crystal & symmetry & system & method & remark & result & experiment \\
\hline
PbBi & C2/m & uniaxial strain ∥ [100]: -1% & DFT-PBE & - & lattice constant a 15.77 Å; lattice constant b 4.767 Å; lattice constant c 7.470 Å; density 9.885 g/cm³; mean distance to the nearest neighbour 3.197 Å; shortest distance from Pb to its first shell of neighbours 3.166 Å & - \\
TaWMo$_{2}$ & P2/m & - & revPBE & - & density of states within about 0.2 eV of the Fermi level 0.415 states/eV per atom; mean Fermi velocity 7.254 10⁵ m/s & - \\
TiSiP2I2 & Pm & at 0.5 GPa & rev-vdW-DF2 & - & volume 24.9 Å³ per atom & - \\
CuSe$_{2}$NbO$_{7}$ & Cmcm & - & PBE+D3(BJ) & doubtful: the gap is so narrow that the bands may be inverted & hole mass (harmonic mean over directions) 2.275 m_e & - \\
FeCoPdCu & Pmmm & - & DFT-PBE & - & net moment 1.24 μB per atom & - \\
In$_{2}$AlGaN$_{3}$As & Amm2 & - & DFT-r2SCAN & - & density 5.772 g/cm³; mean distance to the nearest neighbour 2.068 Å; lattice constant a 3.580 Å; lattice constant b 6.998 Å; lattice constant c 10.18 Å; mean distance from the N site to its 4 nearest neighbours 2.128 Å & - \\
LaPd$_{2}$Si$_{2}$ & I4/mmm & (001) plane strained biaxially by -0.75% & DFT-PBE & - & density of states within about 0.2 eV of the Fermi level 0.537 states/eV per atom; energy relative to the unstrained cell 1.097 meV/atom; mean in-plane stress, positive in tension -1.235 GPa & - \\
InCoTeSe & P3m1 & - & PET-OMat-S (machine-learned potential) & - & energy of formation -0.21 eV per atom & - \\
rock-salt YP & Fm-3m & - & DFT-r2SCAN & - & density 4.342 g/cm³; mean distance to the nearest neighbour 2.841 Å; lattice constant a 5.681 Å; mean distance from the P site to its 6 nearest neighbours 2.841 Å & density = 4.32 g/cm³ (X-ray), a = 5.661 Å (X-ray diffraction) \\
carborundum & Pmm2 & (100) plane strained biaxially by +4.5% & GFN1-xTB (tight binding) & doubtful: it relaxed to a cell whose proportions differ from the given one's by over 8% & density of states within about 0.4 eV of the Fermi level 0.327 states/eV per atom; energy relative to the unstrained cell 37.30 meV/atom; mean in-plane stress, positive in tension 9.265 GPa & - \\
Sn$_{3}$Zn$_{3}$As$_{4}$ & P$\bar{4}$2m & - & DFT-r2SCAN & doubtful & density of states within about 0.2 eV of the Fermi level 0.272 states/eV per atom & - \\
PbZnSe2 & - & sheet & PBE0@PBE & - & computed band gap 2.51 eV & - \\